Compound	Space group	Functional	Result	experiment
Cs$_3$KCuCl$_5$	P4mm	rev-vdW-DF2	D$_{calc}$ 3.43 g cm⁻³	-
Al$_2$(SeO$_3$)$_3$	P6$_3$/m	HSE	theoretical E$_g$ (direct) 6.41 eV	-
KAc$_3$P$_2$Te$_2$	R-3m	r²SCAN+rVV10	formation energy per atom -1.7 eV/atom	-
Mg2V2O7	P-1	r²SCAN	volume per atom 12 Å^3/atom	volume 12.13 Å³/atom (diffraction)
D in Ir–220 ppm Ru at 530 °C	-	PBE with harmonic solubility and trapping	log10 of the apparent solubility (Sieverts' constant) in mol/m³/Pa^0.5 -6.20	-
(10-17)-oriented rhombohedral BiI$_3$ surface	-	optB86b-vdW	specific surface energy 0.2 J/m^2	-
HO–Si–CH$_2$–Si(O)–NH$_2$ dimer configuration (strain = −1%)	-	GGA-PBE	ΔE(strain + steric) 0.86 eV per dimer	-
Hf(SeO$_3$)$_2$	Pa-3	r²SCAN	D$_{calc}$ 4.53 g cm⁻³; cohesion energy 4.96 eV/atom	-